First-principles data

Within DFT-r2SCAN, WMoTe4 in Cm is found to have a theoretical direct gap Eg,dir of 1.143 eV.
The v_O^0 defect in rutile GeO2 (24-atom supercell, O-rich conditions) was studied in DFT-PBE, where its formation energy E_f equals 4.3 eV.
Within rSCAN, the (11-20) surface of NaBiF4 in R-3m (6.0 Å film) is found to have a CBM depth below vacuum of 2.3 eV.
Within DFT-PBEsol, the (010) surface of TiIrSi2 in P21/m (4.0 Å film) is found to have a surface energy of 1.7 J/m².
a (11-20)-oriented PbSnSe2 surface in R-3m (8.5 Å slab) was studied in DFT-PBEsol, where its surface energy equals 0.3 J/m².
The Pb_Sb defect (site 3 of 4) in a sheet of Sb4S3SeTe2 (1/16 substitution) was studied in DFT-r2SCAN (remark: doubtful), where its vacuum work function equals 5.4 eV.
a (11-20)-oriented CoCu surface in P-6m2 (6.1 Å slab) was studied in PW91, where its vacuum work function equals 4.1 eV.
Within DFT-PBE, a (110)-oriented tetragonal WB surface (5.6 Å slab) is found to have a vacuum work function of 4.7 eV.
When the (110) surface of GaAs (F-43m) is measured, the ionisation energy is 5.56 eV ((110) face). a (110)-oriented zinc-blende GaAs surface in F-43m (22.4 Å slab) was studied in DFT-PBE, where its ionization potential equals 4.9 eV.
Within DFT-PBE, a (110)-oriented PbTe surface in Fm-3m (18.1 Å slab) (remark: doubtful: it includes the strain energy of another functional's geometry) is found to have a surface energy of 0.3 J/m².
Within AM05, the I_S defect in Pb3S2Se in I4/mmm (1/10 substitution) (remark: doubtful: it includes the strain energy of another functional's geometry) is found to have a substitution energy of 0.6 eV.
Within optB88-vdW, the H_i^0 defect in Na3As in P6_3/mmc (24-atom supercell) (remark: doubtful: the moment doesn't fit the electron count, so bands are partly filled on this k-mesh) is found to have a theoretical largest spacing between adjacent energy levels near the Fermi level of 0.561 eV and a theoretical energy gap between occupied and unoccupied states of 0.000 eV.
The (010) surface of Sc2GaN3 in Immm (8.9 Å film) was studied in DFT-PBEsol, where its ionization potential equals 4.1 eV.
Within DFT-r2SCAN, a neutral In-on-Ta antisite in wolframite InTaO4 in P2/c (24-atom cell) is found to have a total spin magnetic moment of the cell of 2 μ_B and a maximum atom-resolved spin moment of 0.462 μ_B.
Within DFT-PBE, a neutral Ga-on-Se antisite in a sheet of GaSe (36-atom cell, Ga-rich) is found to have a formation energy E_f of 1.8 eV.
Within DFT-PBE, YAlIn2 in P4/mmm is found to have a transverse sound velocity vt of the polycrystalline aggregate of 2.257 km/s and a ΘD (elastic) of 262.1 K.
Within DFT-PBEsol, the (11-20) surface of Sn2SeTe in R-3m (4.3 Å film) is found to have a theoretical electronic band gap of 1.0 eV.
When Bi2Se3 (tetradymite, R-3m) is measured, the band gap is 0.27 eV (298 K). Bi2Se3 in Pnma was studied in HSE06@PBE, where its theoretical largest spacing between adjacent energy levels near the Fermi level equals 1.318 eV and its theoretical energy gap between occupied and unoccupied states equals 1.318 eV.
Experiment gives bulk GeSe2 (amorphous) an optical gap of 2.25 eV. Within DFT-PBEsol, the (110) surface of cristobalite-like GeSe2 in I-42d (14.3 Å film) is found to have a theoretical electronic band gap of 1.4 eV.
a (111)-oriented L12 Fe3Ni surface (6.1 Å slab) was studied in DFT-PBEsol, where its average nearest-neighbor distance ⟨dNN⟩ equals 2.454 angstrom, its film thickness measured between the outermost atomic centers equals 4.161 angstrom and its minimum distance between any two atoms equals 2.445 angstrom.
Within DFT-PBE, the v_O^0 defect (next to 2 Si) in TiSiO4 in P-6m2 (36-atom supercell) is found to have an average outward displacement of the defect's nearest neighbors of -0.362 angstrom and a maximum host-atom displacement Δr_max of 0.362 angstrom.
Within DFT-HSE06, a (11-20)-oriented MgZnO2 surface in R-3m (7.6 Å slab) is found to have a CBM depth below vacuum of 3.4 eV.
The Mg_Zn defect in Cd3ZnS2Se2 in P3m1 (1/4 substitution) was studied in DFT-r2SCAN, where its length of lattice vector a equals 4.165 angstrom, its c-axis lattice parameter equals 13.75 angstrom, its average distance from the impurity site to the 4 nearest atoms equals 2.550 angstrom and its lattice volume change on a per-atom basis equals 0.793 %.
a (010)-oriented WGeSi surface in Cmcm (16.1 Å slab) was studied in DFT-PBE, where its average DOS within approximately ±0.2 eV of the Fermi level equals 0.483 states/eV per atom.
Within HSE06@PBE, Si2As2O in Cmc21 is found to have a theoretical electronic band gap of 1.7 eV.
Within DFT-HSE06, H2Mg2SiO5 in Cm is found to have a theoretical largest spacing between adjacent energy levels near the Fermi level of 6.190 eV and a theoretical energy gap between occupied and unoccupied states of 6.190 eV.
Within RPBE, FeNiB2 in Pmn2_1 (remark: doubtful: it includes the strain energy of another functional's geometry) is found to have a ΔHf of -0.3 eV atom⁻¹.
Within PET-OMAD-S (machine-learned potential), a (110)-oriented Si3C2Ge surface in C222_1 (9.1 Å slab) is found to have a surface energy of 1.5 J/m².
The Cu_Ag^0 defect in AgCuI2 in P3m1 (36-atom supercell) was studied in DFT-PBEsol, where its average outward displacement of the defect's nearest neighbors equals -0.175 angstrom and its maximum host-atom displacement Δr_max equals 0.242 angstrom.
Within DFT (LDA), P substituting for Se in 1T-TaSe2 in P-3m1 (under -3% of biaxial strain in the (0001) plane, 25% P) is found to have an average DOS within approximately ±0.4 eV of the Fermi level of 0.430 states/eV per atom.
Within PBE+D3(BJ), a 2D sheet of 1T-PtSe2 (2-layer) is found to have a CBM depth below vacuum of 4.6 eV.
Within r2SCAN+D3(BJ), a sheet of SnPt2S6 in C2/m (2 layers) is found to have an ionization potential of 6.4 eV.